Formula  Symmetry  System  Functional  Remark  Result  experimental value
Fe$_{2}$O$_{6}$PbTi  R3  (0001) biaxial strain, ε = +0.5%  DFT-PBEsol  -  atomic volume 11.3 Å³ per atom  -
LaNb$_{2}$O$_{8}$Y  P2  (100) biaxial strain, ε = +1.5%  DFT-PBEsol  -  calculated band gap 3.34 eV  -
PbSi$_{5}$  P3m1  -  DFT (r2SCAN)  -  atomic volume 22.9 Å³ per atom  -
Al$_{2}$GaInN$_{4}$  Pmm2  -  DFT-PBEsol  without LO-TO splitting  highest optical phonon frequency at Γ 702 1/cm  -
Co$_{3}$SSeSi$_{2}$  R3m  -  PET-OMat-S (machine-learned potential)  without LO-TO splitting  highest optical phonon frequency at Γ 469 1/cm  -
MoCo9  P-6m2  -1.6% biaxial strain in the (0001) plane  DFT-PBEsol  -  magnetization M 1.30 Bohr magnetons per atom  -
Bi$_{2}$SrV  I4/mmm  (001) biaxial strain, ε = -0.5%  revPBE  -  DOS within ~0.2 eV of E$_{F}$ 0.460 states/eV per atom; near-E$_{F}$ spin polarization 66.13 %; largest single-site spin moment (m$_{max}$) 2.873 Bohr magnetons  -
tetragonal BiLaOS$_{2}$  -  +1.5% uniaxial deformation along [110], cell otherwise fixed  PET-MAD-S 1.6+D3(BJ) (machine-learned potential)  -  energy relative to the unstrained structure 2.391 meV/atom; longitudinal stress in uniaxial tension (+) or compression (−) 2.236 GPa  -
tetragonal BaO$_{3}$Ti  P4mm  under 4 GPa pressure  SCAN  -  calculated lowest direct bandgap 2.580 eV  BaO3Ti (tetragonal, P4mm) at ambient pressure: smallest direct gap 3.13 eV (single crystal, 298 K, from k^2 extrapolation, optical absorption edge)
TiRu  P4/nmm  on the lattice of TiCu  r²SCAN+rVV10  -  DOS within ~0.2 eV of E$_{F}$ 0.728 states/eV per atom; Fermi velocity averaged over the Fermi surface 3.607 10⁵ m/s  -
Ga2AlInO6  R3  -  MACE-MPA-0 (machine-learned potential)  -  VRH shear modulus G 83.64 GPa; Young's modulus E in the Hill approximation 217.8 GPa; elastic stiffness c11 335.5 GPa; elastic stiffness c12 155.0 GPa; elastic stiffness c13 103.8 GPa; elastic stiffness c33 275.9 GPa  -
S$_{4}$TaY  C2/c  -  DFT (r2SCAN)  -  theoretical density 5.074 g/cm3; mean nearest-neighbor separation 2.431 angstrom; unit cell dimension a 7.894 angstrom; b lattice parameter 13.51 angstrom; c-axis lattice parameter 6.105 angstrom; cell angle beta (conventional cell) 126.8 deg  -
portlandite (CaH$_{2}$O$_{2}$)  -  -  rev-vdW-DF2  -  atomic volume 10.7 Å³ per atom  volume 10.96 Å³/atom (diffraction)
Al$_{8}$TaTi$_{3}$  Imm2  -  PET-OMat-S (machine-learned potential)  without LO-TO splitting  highest optical phonon frequency at Γ 352 1/cm  -
Ge$_{4}$SSnTe$_{4}$  R3m  -  DFT (LDA)  -  calculated lowest direct bandgap 0.431 eV  -
FSbSn  P$\bar{6}$m2  under 8 GPa pressure  PBE+D3(BJ)  -  DOS within ~0.2 eV of E$_{F}$ 0.415 states/eV per atom; Fermi velocity averaged over the Fermi surface 7.672 10⁵ m/s  -
KNiO$_{8}$W$_{2}$  P$\bar{3}$m1  -  PBE+U  -  atomic volume 17.8 Å³ per atom  -
ordered In$_{0.5}$Ga$_{0.5}$N  P3m1  -  DFT (r2SCAN)  -  lowest q = 0 optical phonon frequency ν$_{opt}$ (minus sign if imaginary) 109.5 1/cm  -
Cu$_{2}$FeGeS$_{4}$  I$\bar{4}$2m  +1.6% axial strain in the [001] direction  DFT-PBE  not the ground state  unit cell dimension a 5.303 angstrom; c-axis lattice parameter 10.74 angstrom; theoretical density 4.222 g/cm3; mean nearest-neighbor separation 2.303 angstrom; minimum first-shell coordination distance d$_{min}$ of Fe 2.301 angstrom; longest Fe bond length in the first coordination shell 2.301 angstrom  unstrained Cu2FeGeS4 (I-42m): a = 5.336, c = 10.522 Å (polycrystal); unstrained Cu2FeGeS4 (tetragonal, I-42m): density 4.26 g/cm³ (X-ray density)
calcite-type BFeO$_{3}$  -  -  DFT (r2SCAN)  not the ground state  magnetization M 1.00 Bohr magnetons per atom  -
Pb3ZrNb2O9  Cmmm  +1.6% biaxial strain in the (001) plane  DFT (r2SCAN)  -  unit cell dimension a 5.900 angstrom; b lattice parameter 17.58 angstrom; c-axis lattice parameter 4.052 angstrom; theoretical density 8.239 g/cm3; mean nearest-neighbor separation 2.210 angstrom; minimum first-shell coordination distance d$_{min}$ of Zr 2.026 angstrom  -
B1 PSc  -  -  DFT-PBE  -  unit cell dimension a 5.311 angstrom; theoretical density 3.367 g/cm3; mean nearest-neighbor separation 2.655 angstrom  a = 5.313 Å (NaCl type, powder), density 3.364 g/cm³ (X-ray)
BaO$_{6}$Pt$_{2}$Sr  P$\bar{6}$m2  -  MACE-MPA-0+D3(BJ) (machine-learned potential)  -  formation energy from the elements -1.61 eV per atom  -
GeS$_{2}$  -  2D sheet, uniaxial strain of +1.5% in the sheet plane, transverse to the shortest primitive vector  HSE06@PBE  -  IP 6.32 eV  -
AsGaIn$_{3}$Sb$_{3}$  Pmm2  -  DFT-PBEsol  -  bulk modulus B 47 GPa  -
Mg2ZrSnO6  Fm-3m  -  MACE-MPA-0 (machine-learned potential)  without LO-TO splitting  highest optical phonon frequency at Γ 872 1/cm  -
WC-type VN  P-6m2  -  DFT (r2SCAN)  -  density of states at the Fermi level 0.103 states/eV per atom  -
Co$_{2}$TaTi  P4/mmm  sheared by +3.6% between the [001] and [110] axes  DFT-PBEsol  -  mean nearest-neighbor separation 2.557 angstrom; minimum first-shell coordination distance d$_{min}$ of Co 2.557 angstrom; longest Co bond length in the first coordination shell 2.619 angstrom  -
CdO$_{4}$Sn$_{3}$  C2/m  -  rev-vdW-DF2  -  calculated lowest direct bandgap 0.836 eV  -
ordered RuGe$_{0.5}$Si$_{0.5}$  P2$_{1}$  +1.6% uniaxial deformation along [001], cell otherwise fixed  HSE06@PBE  doubtful: the gap is so narrow that the bands may be crossed or inverted  calculated band gap 0.14 eV  unstrained RuGe0.5Si0.5 (alloy, P213): band gap 0.2 eV (electrical transport)
BiSbSe$_{3}$  -  2D sheet  DFT-PBE  doubtful  conduction band minimum below the vacuum level 5.08 eV  -
PbSnSeTe  R3m  -1.2% biaxial strain in the (0001) plane  PET-OMat-S (machine-learned potential)  without LO-TO splitting  highest optical phonon frequency at Γ 131 1/cm  -